First-principles data

PBE+D3(BJ) gives a neutral hafnium-site vacancy in HfSnSSe<sub>3</sub> (P3m1) (cell size N<sub>atoms</sub> = 24) (remark: doubtful) a total spin moment m<sub>s</sub> of the cell of 0.339 Bohr magnetons and a maximum spin magnetic moment on a single atom of 0.055 Bohr magnetons.
GGA-PBE predicts that a neutral antimony antisite on the zinc site in chalcopyrite ZnSnSb<sub>2</sub> (cell size N<sub>atoms</sub> = 32) has a calculated HOMO-LUMO energy gap ΔE<sub>HL</sub> of 0.000 eV.
PBE+D3 predicts that Ge2SSe3 (P3m1) has an electronic density of states near the Fermi level (within about 0.4 eV) of 0.247 states/eV per atom.
GGA-PBE predicts that a neutral gallium-site vacancy (site 4 of 4) in ordered In<sub>0.2</sub>Ga<sub>0.8</sub>N (R3m) (cell size N<sub>atoms</sub> = 30) has a mean outward NN displacement Δr around the defect of 0.262 Å and a largest host-atom relaxation distance of 0.275 Å.
AM05 gives alpha-ZnCl<sub>2</sub> a calculated electronic band gap of 4.3 eV.
PET-OMat-S (machine-learned potential) predicts that a neutral carbon antisite on the nitrogen site in Nb<sub>2</sub>CN (P-3m1) ((0001) biaxial strain ε = +2%, 36-atom cell, relative to the pure elements) has a defect formation energy of 1.2 eV.
LDA predicts that rhombohedral BiFeO<sub>3</sub> has a maximum spin magnetic moment on a single atom of 3.860 Bohr magnetons. When BiFeO3 (R3c) is measured, the ordered moment is 4.11 μB (rhombohedrally distorted perovskite, single crystal, for Fe).
PBE+D3(BJ) gives antimony at the tellurium position in HfSTe (P3m1) (sublattice concentration 1/9) an electronic density of states near the Fermi level (within about 0.4 eV) of 0.259 states/eV per atom.
HSE06 predicts that TiO<sub>2</sub> (P3<sub>2</sub>21) has a calculated direct gap E<sub>g</sub>,dir of 5.149 eV. Experiment gives TiO2 (anatase, I41/amd) a smallest direct gap of 3.98 eV (experiment quoted from earlier work).
r²SCAN predicts that CoTiO3 (R-3) has a cell volume per atom of 10 Å³/atom. Experiment gives it a volume of 10.27 Å³/atom (diffraction).
GGA-PBEsol predicts that L21 TaFe<sub>2</sub>Al has a lattice parameter a of 5.847 Å.
GGA-PBE gives the (110) surface of RuRhAl2 (P4/mmm) (8.5 Å film) a ⟨d<sub>NN</sub>⟩ of 2.563 Å, an extent of the slab's atomic coordinates along the surface normal of 6.385 Å and a shortest nearest-neighbor distance of 2.516 Å.